Computed values

According to G0W0 with spin-orbit coupling, SnBrF (P4/nmm) has a calculated VBM–CBM gap of 3.43 eV. At the r2SCAN+rVV10 level, the (011) surface of CaGa2Te4 (Cccm) shows a surface energy σ of 0.30 J m⁻². According to a Pourbaix diagram (r2SCAN, with tabulated energies of ions and oxides), tin niobium oxide (SnNb2O6) (C2/c) (pH: 7) has an energy above the Pourbaix hull at pH = 7 and E = 1.23 V of 0.22 eV atom⁻¹, an atomic fraction lost to dissolution or gas evolution at pH 7 and 1.23 V (excluding O and H) of 0.00 % and a PBR based on oxygen-containing solid products (pH 7, 1.23 V) of 1.0. At the DFT (r2SCAN) level, calcium gallium oxide (Ca12Ga14O33) (I-4) shows an average volume per atom of 15.6 Å³/atom. At the r2SCAN+U level, PbCeV2O8 (I-4m2) shows a total magnetic moment per atom of 0.00 μ_B/atom. At the r2SCAN0 level, strontium chromium tin fluoride (Sr7CrSn8F48) (I4/mmm) shows a density of 3.26 g/cc and a signed distance to the hull of all other phases (positive above) of 28 meV per atom. According to r2SCAN+rVV10, cesium sodium selenide (CsNaSe) (P4/nmm) has a density of 3.96 g/cc, a signed distance to the hull of all other phases (positive above) of -53 meV per atom and a cohesion energy of 2.88 eV atom⁻¹. At the DD-RSH-CAM level, Pb2HgO2F2 (C2/m) shows a calculated DD-RSH-CAM band gap of 4.73 eV. According to DFT (r2SCAN), Nb24B16P (I4/m) (no spin) has a ΔHf of -0.58 eV atom⁻¹. At the r2SCANh level, CoTe7S7O29(SO3) (P1) shows an average volume per atom of 14.9 Å³/atom. At the DFT (r2SCAN) level, the Sr16HfGe15O48(111) surface (Fm-3m) shows a surface energy σ of 1.68 J m⁻². At the r2SCAN+U level, barium vanadium oxide (Ba3V2O8) (R-3m) shows a ΔHf of -3.08 eV atom⁻¹. At the DFT (LDA) level, hafnium tantalum nitride (Hf4TaN4) (I4/m) shows a ΔHf of -1.84 eV atom⁻¹. At the DFT (r2SCAN) level, the Co-V-Ga compound Co2VGa (Fm-3m) shows a shear elastic modulus of 108 GPa and a modulus of elasticity of 277 GPa. At the DFT-PBEsol level, the (107) surface of lanthanum indium oxide (La2InO2) (I4/mmm) shows a vacuum work function of 2.95 eV. At the DFT (r2SCAN) level, the inverse Heusler Fe2CoAl(110) surface (slab: large) shows a carbon adsorption energy calculated with the r²SCAN functional of 1.53 eV, an oxygen adsorption energy calculated with the r²SCAN functional of -1.27 eV and a difference in adsorption energies (C minus O) at the r²SCAN level of 2.791 eV. At the DFT (r2SCAN) level, the Sc5As2Se(011) surface (Pnma) shows an Ead (intact H2, r2SCAN) of -0.27 eV. At the DFT (r2SCAN) level, the (110) surface of Fe-Ni compound Fe2Ni3 (C2/m) shows a surface energy σ of 2.53 J m⁻². At the DFT (r2SCAN) level, zirconium iron germanide (ZrFe3Ge2) (Pnma) shows an average volume per atom of 14.5 Å³/atom. At the hybrid DFT (HSE06) level, barium aluminum iodide (Ba2Al2I) (P63/mmc) shows a calculated VBM–CBM gap of 0.00 eV. At the r2SCAN+rVV10 level, the Co-Zn compound CoZn4 (P213) shows a largest atomic magnetic moment of 1.02 μB, a spontaneous magnetization of 0.00 T, an abs((N_↑ − N_↓)/(N_↑ + N_↓)) at EF of 0.00 % and an energy of the lowest non-ferromagnetic order relative to the ferromagnetic state of -15 meV per magnetic atom. At the DFT (r2SCAN) level, manganese platinum boride (MnPt3B) (Pm-3m) shows a total magnetic moment per atom of 0.00 μ_B/atom. At the r2SCAN+rVV10 level, a neutral zinc monovacancy (VZn) in Ag2ZnSnSeS3 (Cm) shows a M_tot(with vacancy) − M_tot(pristine) of 0.00 μB. According to hybrid DFT (HSE06), Cu2GeTeS2 (Imm2) has a total magnetic moment per atom of 0.00 μ_B/atom. As measured, YN (Fm-3m) has a density of 5.9 g/cm³ (cubic, theoretical (fully dense) density) and a cohesive energy of 1197 kJ/mol (heats of formation). According to DFT (r2SCAN), rock-salt YN (Fm-3m) has a density of 5.83 g/cc and a cohesion energy of 6.41 eV atom⁻¹. According to DFT (r2SCAN), the (110) surface of lanthanum zinc oxide (La3ZnO) (Imma) (remark: on (110), next to La and Zn) has a final-state energy for N2 dissociation onto adjacent sites (r2SCAN) of -5.42 eV. According to HSE06+D3, Ag2BeSiTe4 (I-42m) has a ΔHf of -0.11 eV atom⁻¹. According to r2SCANh, Sr2AgO3 (Immm) has an average volume per atom of 15.6 Å³/atom. At the DFT (r2SCAN) level, AgCu8B8C31N32 (Cm) (remark: the magnetic order is undecided) shows a total magnetic moment per atom of 0.01 μ_B/atom. According to DFT (r2SCAN), the (20-23) surface of W-Co compound WCo3 (P-6m2) has a surface energy σ of 2.20 J m⁻². At the DFT (r2SCAN) level, zirconium aluminum antimonide (Zr10Al3Sb3) (P-62m) shows a bulk elastic modulus of 113 GPa. According to r2SCAN+rVV10, HfTiCN (R3m) has a calculated VBM–CBM gap of 0.00 eV.